Q: What does MACE-MPA-0 (machine-learned potential) give for HfZrN2 (space group P-6m2)?
A: The cell volume per atom is 12.0 Å3/atom.

Task: estimate the PET-OMat-S (machine-learned potential) result for In4BrClI2 (space group Cm).
Answer: cell volume per atom 36.3 Å3/atom

Q: What does PBE give for ScB3N4 (space group R3m) (at 3 GPa)?
A: The cell volume per atom is 7.6 Å3/atom.

Task: estimate the PBE result for platinum (space group Fm-3m).
Answer: cell volume per atom 15.6 Å3/atom
Experiment gives Pt (Fm-3m) a volume of 15.09 Å³/atom (diffraction).

Q: What does PET-OMat-S (machine-learned potential) give for spinel cadmium indium selenide?
A: The cell volume per atom is 27.7 Å3/atom.

Q: What does PBE+U give for Mn4Sb2O9 (space group Pbam)?
A: The cell volume per atom is 13.9 Å3/atom.

Q: What does PBE give for GaC6 (gallium carbide) (space group P6/mmm)?
A: The cell volume per atom is 14.5 Å3/atom.

Q: What does MACE-MPA-0+D3(BJ) (machine-learned potential) give for ordered Ge1.5Si1.5N4 (space group P-6)?
A: The cell volume per atom is 11.4 Å3/atom.

Q: What does PBE give for ordered BaZr0.5Ti0.5O3 (space group Fm-3m)?
A: The cell volume per atom is 14.0 Å3/atom.

Q: What does PBE give for Pb8S3Se5 (space group C2/m)?
A: The cell volume per atom is 28.8 Å3/atom.

Q: What does r2SCAN give for ordered In0.5Al0.5P0.5Sb0.5 (space group P3m1) (-1.6% biaxial strain in the (10-10) plane)?
A: The cell volume per atom is 26.7 Å3/atom.

Task: estimate the MACE-MPA-0+D3(BJ) (machine-learned potential) result for moschelite (HgI) (space group I4/mmm).
Answer: cell volume per atom 36.3 Å3/atom
Experiment gives HgI (I4/mmm) a volume of 34.92 Å³/atom (150 K, diffraction).

Q: What does LDA give for Tl2Ga2SeTe3 (space group Fmm2)?
A: The cell volume per atom is 28.0 Å3/atom.

Task: estimate the RPBE result for Na3AgS2 (sodium silver sulfide) (space group Ibam).
Answer: cell volume per atom 25.2 Å3/atom
Experimentally, it has a volume of 23.06 Å³/atom (diffraction).

Q: What does EAM (force field) give for the Fe-Pt-Pd compound Fe2Pt3Pd3 (space group P4mm) (-2.25% biaxial strain in the (001) plane)?
A: The cell volume per atom is 13.7 Å3/atom.

Q: What does rigid-ion Morse (force field) give for MgZn2O3 (magnesium zinc oxide) (space group Imm2) (+1% biaxial strain in the (001) plane)?
A: The cell volume per atom is 11.8 Å3/atom.

Task: estimate the PBEsol result for YSc2AlN4 (yttrium scandium aluminum nitride) (space group C2).
Answer: cell volume per atom 11.4 Å3/atom

Q: What does PBEsol give for Sn5Ge7 (tin germanide) (space group Cm)?
A: The cell volume per atom is 27.5 Å3/atom.

Task: estimate the LDA result for Pb3Sn3S5Se (space group Cm) (-1.5% biaxial strain in the (001) plane).
Answer: cell volume per atom 23.9 Å3/atom

Task: estimate the PBEsol result for 21R-carborundum (space group R3m) (+1% uniaxial strain along [0001]).
Answer: cell volume per atom 10.4 Å3/atom
Experiment gives unstrained SiC (P3m1) a volume of 10.33 Å³/atom (diffraction).

Q: What does EAM (force field) give for the Ta-W-Al compound TaWAl6 (space group P4/mmm)?
A: The cell volume per atom is 16.6 Å3/atom.

Q: What does PBE give for the Sm-Mn-Sn compound SmMn6Sn6 (space group P6/mmm)?
A: The cell volume per atom is 18.0 Å3/atom.

Q: What does GFN1-xTB (tight binding) give for InGaAlP3 (indium gallium aluminum phosphide) (space group Cm) (+0.8% biaxial strain in the (100) plane)?
A: The cell volume per atom is 23.3 Å3/atom.

Task: estimate the SCAN result for digallium trisulfide (space group Imm2) (at 4 GPa).
Answer: cell volume per atom 20.0 Å3/atom
As measured, Ga2S3 (Cc) at ambient pressure has a volume of 21.34 Å³/atom (294 K, diffraction).